DFT results

Task: estimate the PBE result for In2GaAlP4 (P1, no. 1) (P1-type order, 58% pairs of dissimilar atoms).
Answer: theoretical band gap 1.32 eV
Experiment gives Al0.25Ga0.25In0.5P (alloy, F-43m) a band gap of 2.25 eV (disordered alloy, at direct-indirect crossover composition).

Q: What does vdW-DF2 give for ordered InP0.25Sb0.75 (P3m1, no. 156) (under biaxial strain of -1.6% in the (0001) plane)?
A: The volume is 36.7 Å³ per atom.

Q: What does PBE+D3(BJ) give for VSnSe2S2 (P3m1, no. 156)?
A: The volume is 21.1 Å³ per atom.

Q: What does HSE06@PBE give for CaCd2P2 (P-3m1, no. 164) (under biaxial strain of +2% in the (0001) plane)?
A: The theoretical band gap is 1.33 eV.
When unstrained CaCd2P2 (P-3m1) is measured, the band gap is 1.58 eV (powder, photoluminescence).

Q: What does r²SCAN give for MgY2GeS6 (P-6m2, no. 187)?
A: The density of states within about 0.2 eV of the Fermi level is 0.424 states/eV per atom.

Q: What does r²SCAN give for B6N5As (Cm, no. 8) (under 4 GPa)?
A: The volume is 7.0 Å³ per atom.

Task: estimate the PBE+D3(BJ) result for WMoS2Se2 (P-6m2) (+2% uniaxial strain along [1-100]).
Answer: energy relative to the unstrained cell 4.590 meV/atom and uniaxial stress, positive in tension 3.909 GPa

Q: What does PET-OMat-S (machine-learned potential) give for CaCo2O4 (Cmcm, no. 63)?
A: The volume is 10.7 Å³ per atom.

Q: What does revPBE give for Nb2Cu (P4/mmm, no. 123)?
A: The density of states within about 0.2 eV of the Fermi level is 0.716 states/eV per atom and the mean Fermi velocity is 4.365 10⁵ m/s.

Q: What does GLLB-SC give for Cd3MgSe3Te (P3m1) (+1.5% uniaxial strain along [11-20], other dimensions held)?
A: The hole mass (harmonic mean over directions) is 0.460 m_e.

Q: What does PBEsol give for alpha-CsPbI3 (Pm-3m) (at 4 GPa)?
A: The lowest optical phonon at the zone centre (negative if imaginary) is -38.31 cm⁻¹.

Q: What does r2SCAN+rVV10 give for HfSiO4 (P-6m2)?
A: The electron effective mass is 0.65 electron masses.

Task: estimate the GW (G0W0 from PBE) result for rock-salt BaSe (Fm-3m).
Answer: theoretical smallest direct gap 3.396 eV
In experiments on it, the smallest direct gap is 3.66 eV (NaCl structure, 2 K, at X).

Q: What does GFN1-xTB (tight binding) give for β-Si3N4 (P63/m, no. 176) (initialized in the P63/m phase)?
A: The volume is 11.3 Å³ per atom.
As measured, it has a volume of 10.42 Å³/atom (diffraction).

Task: estimate the PET-OMat-S (machine-learned potential) result for CuPTe2 (R-3m, no. 166).
Answer: shear modulus (Hill average) 29.59 GPa, Young's modulus (Hill average) 77.55 GPa, elastic constant C11 111.7 GPa, elastic constant C12 49.65 GPa, elastic constant C13 53.32 GPa and elastic constant C33 82.76 GPa

Q: What does PET-OMat-S (machine-learned potential) give for K2NiF6 (Fm-3m, no. 225)?
A: The volume is 15.6 Å³ per atom.

Task: estimate the MACE-MPA-0 (machine-learned potential) result for InBN2 (P3m1).
Answer: volume 10.6 Å³ per atom

Task: estimate the PBEsol result for BaNiSTe (Pmm2, no. 25).
Answer: volume 24.7 Å³ per atom

Task: estimate the r2SCAN+rVV10 result for ordered Sn0.875Si0.125 (P-43m, no. 215) (remark: doubtful).
Answer: Vickers hardness (empirical estimate) 3.179 GPa, longitudinal speed of sound in a polycrystal 3.780 km/s, transverse speed of sound in a polycrystal 1.970 km/s and elastic Debye temperature 204.8 K

Task: estimate the PBE0@PBE result for Ga2Al4As3Sb3 (Cm, no. 8) (+6.75% shear, axes [100] and [010]).
Answer: theoretical smallest direct gap 1.395 eV

Task: estimate the MACE-MPA-0+D3(BJ) (machine-learned potential) result for In3Ga2AlSb6 (Cm, no. 8) (under biaxial strain of +1.5% in the (001) plane).
Answer: energy relative to the unstrained cell 4.348 meV/atom and mean in-plane stress, positive in tension 1.438 GPa

Task: estimate the PBEsol result for MgCdZn2S4 (Amm2, no. 38).
Answer: hole mass (harmonic mean over directions) 0.491 m_e

Q: What does SCAN give for RbLiTa2O6 (R32, no. 155) (remark: doubtful: it includes the strain energy of another functional's geometry)?
A: The formation energy is -2.82 eV per atom.

Q: What does GFN1-xTB (tight binding) give for Ga4P2AsSb (I-4)?
A: The shear modulus (Hill average) is 31.68 GPa, the Young's modulus (Hill average) is 81.38 GPa, the elastic constant C11 is 92.16 GPa, the elastic constant C12 is 47.70 GPa, the elastic constant C13 is 48.65 GPa and the elastic constant C33 is 91.71 GPa.

Q: What does PBEsol give for Fe6CoPd (Amm2) (+1.5% shear strain between [100] and [010])?
A: The magnetic moment is 2.24 μB per atom.

Task: estimate the GW (G0W0 from PBEsol) result for InGaAl2N4 (P3m1).
Answer: theoretical smallest direct gap 2.032 eV

Task: estimate the HSE06 result for SbB2N3 (P63/mcm, no. 193).
Answer: theoretical band gap 1.30 eV

Q: What does PBEsol+U give for BaSrNiWO6 (F-43m, no. 216) (uniaxial strain ε = -1.6% along [001])?
A: The largest spin moment on one atom is 1.712 μB.

Q: What does PBE give for PdAuSn8 (C222, no. 21) (under biaxial strain of +0.75% in the (001) plane)?
A: The lattice constant a is 6.626 Å, the lattice constant b is 11.78 Å, the lattice constant c is 6.567 Å, the density is 8.116 g/cm³, the mean distance to the nearest neighbour is 2.842 Å and the shortest distance from Au to its first shell of neighbours is 2.908 Å.

Task: estimate the r²SCAN result for TiTaSi2 (Pmm2, no. 25).
Answer: density 7.742 g/cm³, mean distance to the nearest neighbour 2.658 Å, lattice constant a 2.921 Å, lattice constant b 4.143 Å, lattice constant c 5.052 Å and mean distance from the Ta site to its 12 nearest neighbours 2.805 Å

Q: What does GW (G0W0 from PBE) give for PbTiO3 (P4mm) (+2.4% biaxial strain in the (001) plane)?
A: The theoretical smallest direct gap is 3.053 eV.

Q: What does TPSS give for TaSbSe5 (Pm, no. 6) (remark: doubtful: it includes the strain energy of another functional's geometry)?
A: The formation energy is -0.28 eV per atom.